Computed values

Compound, Space group, Case, Theory, Remark, Result, lab value
Sc2InGaN4, No. 10, -, PET-OMat-S (machine-learned potential), -, formation energy -0.87 eV per atom, -
K2AgMnF6, No. 225, -, PW91, -, density of states within about 0.2 eV of the Fermi energy 0.209 states/eV per atom; spin polarization near EF 100 %; maximum site-projected spin moment 3.728 μ_B, -
InLiO, No. 123, "biaxial ε∥ = -2.25%, (001) plane", SevenNet-l3i5 (machine-learned potential), -, mean atomic volume 12.9 Å³ per atom, -
HfZr3Se8, I-42m, -, r2SCAN meta-GGA, -, hole eff. mass (directional harmonic avg.) 0.393 mₑ, -
Co2SiGe, No. 26, under uniaxial strain of -0.8% in the [100] direction, GGA-PBEsol, -, theoretical energy band gap 0.00 eV, -
AgZn3, No. 187, "(0001) biaxial strain, ε∥ = +3.6%, ε⊥ = 0", PET-OMAD-S (machine-learned potential), -, total energy per atom referenced to zero strain 21.32 meV/atom; average in-plane stress (σxx + σyy)/2 (tensile > 0) 5.938 GPa, -
Au4InAg, R3, -, GGA-PBEsol, -, length of lattice vector a 5.043 Å; lattice constant c 14.42 Å; ρ 15.85 g/cm³; average distance from each atom to its closest neighbor 2.902 Å; minimum distance from In to its nearest neighbors 2.912 Å; longest In bond length in the first coordination shell 2.946 Å, -
MnB2, No. 191, -, DFT-LDA, not the ground state, density of states within about 0.2 eV of the Fermi energy 0.346 states/eV per atom; average vF 4.595 10⁵ m/s; spin polarization near EF -2.15 %; maximum site-projected spin moment 1.708 μ_B, "ordered moment 2.6 μB (for Mn, 77 K)"
SnSb, No. 53, "biaxial ε∥ = -2%, (001) plane", GGA-PBEsol, -, mean atomic volume 27.1 Å³ per atom, unstrained SnSb (Fm-3m): volume 28.79 Å³/atom (diffraction)
fcc Ni, -, -, LDA (VWN), -, net magnetic moment μ 0.61 μB per atom, "saturation moment per atom 0.604 μB (fcc, 0 K)"
TiMnSi2, P21, -, GGA-PBEsol, -, minimum distance from Mn to its nearest neighbors 2.262 Å; longest Mn bond length in the first coordination shell 2.262 Å, -
KTaS3, No. 160, pressurized to 6 GPa, PET-OMAD-S (machine-learned potential), doubtful, mean atomic volume 20.9 Å³ per atom, -